Simulation summary

compound  symmetry  case  functional  remark  result  expt.
In$_6$AlP$_2$As$_5$  Cm  -  PBE  -  average volume per atom 28.1 Å^3/atom  -
KCd$_4$P$_3$  R$\bar{3}$m  (0001) in-plane biaxial strain of -3%  PET-OMAD-S (machine-learned potential)  -  average volume per atom 22.9 Å^3/atom  unstrained KCd4P3 (R-3m): volume = 24.20 Å³/atom (200 K, diffraction)
MnGe4Se2Te3  I4mm  -  PBE  -  average volume per atom 25.1 Å^3/atom  -
cubic perovskite SrCrO3  Pm-3m  -  PBEsol  -  crystal density 5.745 g/cm3; average nearest-neighbour interatomic distance 2.049 Å; cell parameter a 3.785 Å; mean Cr-site bond distance (CN = 6) 1.893 Å  a = 3.818 Å (cubic perovskite)
Na$_2$MgC$_2$O$_6$  R$\bar{3}$  -  MACE-MPA-0 (machine-learned potential)  -  ΔH$_f$ -2.05 eV/atom  -
tetragonal barium metatitanate  -  -  SevenNet-0+D3(BJ) (machine-learned potential)  -  lowest ω$_{opt}$(Γ) (< 0 if imaginary) -93.02 cm^-1  -
Al$_2$GeSiO$_7$  Cm  -  revPBE  -  calculated band gap 3.83 eV  -
SnSb  P4/mmm  -  PBE  -  lowest ω$_{opt}$(Γ) (< 0 if imaginary) 21.37 cm^-1  -
ordered InP$_{0.8}$As$_{0.2}$  Imm2  -  HSE06@PBE  -  calculated minimum direct energy gap 0.826 eV  -
SnMoTe4  P2/m  -  r2SCAN  doubtful: it includes the strain energy of another functional's geometry  ΔH$_f$ -0.10 eV/atom  -
ordered Ta$_{0.5}$Nb$_{0.5}$  Cmmm  lattice fixed to that of TaW  AM05  -  N(E) within ~0.2 eV of E$_F$ 1.248 states/eV per atom; mean carrier speed at the Fermi energy 5.919 10⁵ m/s  -
BeMnSeS  Pmm2  -  LDA  not the ground state  net magnetization 1.21 μB/atom  -
dhcp cobalt metal  -  -  PBEsol  -  N(E) within ~0.2 eV of E$_F$ 0.899 states/eV per atom; mean carrier speed at the Fermi energy 3.250 10⁵ m/s; spin polarization near the Fermi level -65.09 %; maximum spin magnetic moment on a single atom 1.612 μB  Co (phase not stated): ordered moment = 1.71 μB (for Co, spin moment, 3d plus 4s, neutron diffraction)
ordered W$_{0.75}$Mo$_{0.25}$S$_{1.25}$Se$_{0.75}$  Pm  -  GFN1-xTB (tight binding)  -  calculated band gap 1.49 eV  -
rutile vanadium(IV) oxide  P4$_2$/mnm  -  r2SCAN  -  bulk elastic modulus 244 GPa  VO2 (monoclinic M1, P21/c): bulk modulus = 213 GPa (300 K, high-pressure powder XRD)
In$_2$B$_2$AsSb$_3$  Pmm2  -  PET-OMat-S (machine-learned potential)  doubtful: it relaxed to a cell whose proportions differ from the given one's by over 8%  lowest ω$_{opt}$(Γ) (< 0 if imaginary) 26.32 cm^-1  -
ordered W$_{0.25}$Mo$_{0.75}$S$_{1.25}$Se$_{0.75}$  Cm  (100) in-plane biaxial strain of +1.5%  LDA  -  calculated minimum direct energy gap 1.359 eV  -
FeB-type YNi  -  at 2.5 GPa  PBEsol  -  average volume per atom 18.8 Å^3/atom  YNi (Pnma) at ambient pressure: volume = 20.34 Å³/atom (diffraction)
CaTiMoO$_6$  P312  +2% [0001] uniaxial strain  r2SCAN  -  strain energy 1.131 meV per atom; σ (uniaxial, tension positive) 1.921 GPa  -
LiBiI$_4$  Imma  (001) in-plane biaxial strain of -1%  HSE06@PBE  -  calculated band gap 2.40 eV  -
KAg$_2$Cl$_3$  Immm  -  r2SCAN  -  Debye characteristic temperature from elastic data 165.8 K  -
molybdenum monoboride  Cmcm  lattice fixed to that of CrB  LDA  -  calculated band gap 0.00 eV  unstrained MoB (β, Cmcm): band gap = 0 eV (metallic, no gap)
copper indium oxide  P4mm  at 12 GPa  PBE  -  N(E) within ~0.2 eV of E$_F$ 0.262 states/eV per atom; mean carrier speed at the Fermi energy 6.114 10⁵ m/s  -
gallium monophosphide  F$\bar{4}$3m  lattice fixed to that of GaAs  B3LYP  -  calculated minimum direct energy gap 1.929 eV  unstrained GaP (F-43m): smallest direct gap = 2.78 eV (298 K, at zone centre)